| crystal | space group | system | lab value | method | average volume per atom [Å3/atom] |
|---|---|---|---|---|---|
| Pb8Sn7WTe16 | No. 8 | - | - | r2SCAN+rVV10 | 32.6 |
| sillimanite (Al2SiO5) | - | - | volume 10.38 Å³/atom (298 K, diffraction) | DFT-r2SCAN | 10.4 |
| HgCd2SeS2 | No. 44 | - | - | r2SCAN+rVV10 | 26.3 |
| Cu4ZrS4 | No. 121 | - | - | DFT-r2SCAN | 18.4 |
| KBiMgCl6 | P-31c | - | - | r2SCAN+rVV10 | 29.1 |
| Ca6MoO8 | Fm-3m | - | - | r2SCAN+U | 14.2 |
| Cs2Gd2Sb2Se9 | No. 12 | - | - | r2SCAN+rVV10 | 30.2 |
| Ti5Co6Al | No. 71 | - | - | DFT-r2SCAN | 13.0 |
| GdAl4 | Imma | - | - | DFT-r2SCAN | 19.0 |
| AlCl3 | No. 12 | spin-unpolarized | AlCl3 (C2/m): volume 22.09 Å³/atom (diffraction) | DFT-r2SCAN | 23.4 |
| Au2HfAl | No. 225 | - | - | DFT-r2SCAN | 17.7 |
| Hf2NbGe2 | No. 127 | - | - | DFT-r2SCAN | 18.0 |
| scheelite-type BaMoO4 | No. 88 | - | volume 16.67 Å³/atom (298 K, diffraction) | r2SCAN+U | 16.8 |
| fluorite-type PtGa2 | Fm-3m | - | volume 17.21 Å³/atom (diffraction) | DFT-r2SCAN | 17.4 |
| Sc6OsO12 | No. 148 | - | - | DFT-r2SCAN | 11.3 |
| LuIrBr | No. 164 | - | - | r2SCAN+rVV10 | 25.6 |
| MgAl28O42 | No. 1 | spin-unpolarized | - | DFT-r2SCAN | 8.7 |
| ordered Mg0.5Hg0.25Cd0.0625Zn0.1875S | No. 119 | - | - | r2SCANh | 22.9 |
| Ta4C5 | No. 87 | - | - | DFT-r2SCAN | 12.0 |
| W8Cr | I4/mmm | - | - | DFT-r2SCAN | 15.5 |
| Ag8Mg3Ga4WF28 | No. 1 | - | - | HSEsol | 12.9 |
| Ag8V7MoF48 | P-1 | - | - | DFT-r2SCAN | 14.1 |
| NiAl2O4 | Imma | - | - | r2SCAN+U | 9.5 |
| Cr | No. 223 | - | Cr (Im-3m): volume 11.99 Å³/atom (diffraction) | DFT-r2SCAN | 11.5 |
| Ba8BeSn7O16 | No. 1 | - | - | r2SCANh | 19.4 |
| BaCaGe | No. 62 | - | - | r2SCAN+rVV10 | 32.8 |
| Mg2Sn2(SO4)5(SeO4) | No. 1 | - | - | r2SCANh | 13.6 |
| La4AuTe3 | No. 65 | - | - | DFT-r2SCAN | 33.5 |
| LaOsGe3 | No. 107 | - | - | DFT-PBEsol | 19.7 |
| ScTaB4 | No. 71 | - | - | r2SCAN+rVV10 | 9.3 |
| LaAg2 | No. 74 | - | - | DFT-r2SCAN | 24.4 |
| Na2CrF4 | No. 14 | - | volume 12.92 Å³/atom (diffraction) | DFT-HSE06 | 13.0 |